Computed values

Task: estimate the r²SCAN result for the (001) surface of KIr2SiB in I4mm.
Answer: surface energy 0.43 J/m²

Task: estimate the DFT-LDA result for Ti3Nb2Ge3 in P63/mcm.
Answer: calculated band gap 0.00 eV

Task: estimate the r²SCAN result for CaMg2Al20 in P4/nmm.
Answer: volume 17.3 Å³ per atom

Q: What does r²SCAN give for HfPS in P4/nmm?
A: The net magnetic moment is 0.00 μB per atom.

Task: estimate the HSE06 defect energies in mass action result for GaSe, doped with 10^18 cm⁻³ Zn, grown at 900 °C with anion share 0.8 (remark: in holes, at the solubility limit).
Answer: log10 of the doping limit per cm³ 16.28

Q: What does r²SCAN give for GdYAl₂O₆ in Pmn2₁?
A: The formation energy is -3.61 eV per atom.

In experiments on ZrGa2 (Cmmm), the volume is 17.69 Å³/atom (diffraction).
Q: What does r²SCAN give for ZrGa₂ in Cmcm?
A: The volume is 18.2 Å³ per atom.

Q: What does HSE give for GaOBr in Pmmn?
A: The calculated least direct gap is 4.18 eV.